Calculated properties

At the r2SCAN+U+rVV10 level, MoKCl₅ (C2/c, monoclinic) shows a volume of 27.8 Å³/atom. At the r2SCAN+rVV10 level, Ag2In2SeS3 (C2) shows a volume of 25.0 Å³/atom. According to DFT-r2SCAN, CoZrAs (Pnma, orthorhombic) has a volume of 15.1 Å³/atom. According to DFT-r2SCAN, a chemically disordered alloy of Ta₀.₇₅V₂.₂₅B₂ (P4/mbm, tetragonal) has a volume of 10.5 Å³/atom. At the DFT-r2SCAN level, AgO (P21/c) shows a volume of 13.5 Å³/atom. When it is measured, the volume is 13.33 Å³/atom (diffraction). According to DFT-r2SCAN, AlZnAsSe (R3m, rhombohedral) has a volume of 22.8 Å³/atom. According to r2SCAN+U, alpha-FeSO₄ has a volume of 11.6 Å³/atom. When FeSO4 (Pnma) is measured, the volume is 11.81 Å³/atom (293 K, diffraction). According to DFT-r2SCAN, a random alloy of Mg0.714Zn0.286V2O6 (C2/m) has a volume of 11.2 Å³/atom. At the r2SCAN+rVV10 level, a chemically disordered alloy of HgₓMg₁₋ₓS (x = 0.364) (F4̄3m, cubic) shows a volume of 23.5 Å³/atom. At the r2SCAN+rVV10 level, a chemically disordered alloy of (BiₓCr₁₋ₓ)₂S₃ (x = 0.9585) (P1, triclinic) (remark: The cell didn't keep the structure that is given, since its atoms moved up to 1.2 Å from their sites, so its values are those of a distorted form) shows a volume of 26.3 Å³/atom. At the r2SCAN+U level, a chemically disordered alloy of CoₓZn₁₋ₓPtF₆ (x = 0.25) (R3̄, rhombohedral) shows a volume of 12.3 Å³/atom. According to r2SCAN+rVV10, a chemically disordered alloy of SiₓCr₁₋ₓSe₂ (x = 0.938) (P2₁/c, monoclinic) has a volume of 27.1 Å³/atom.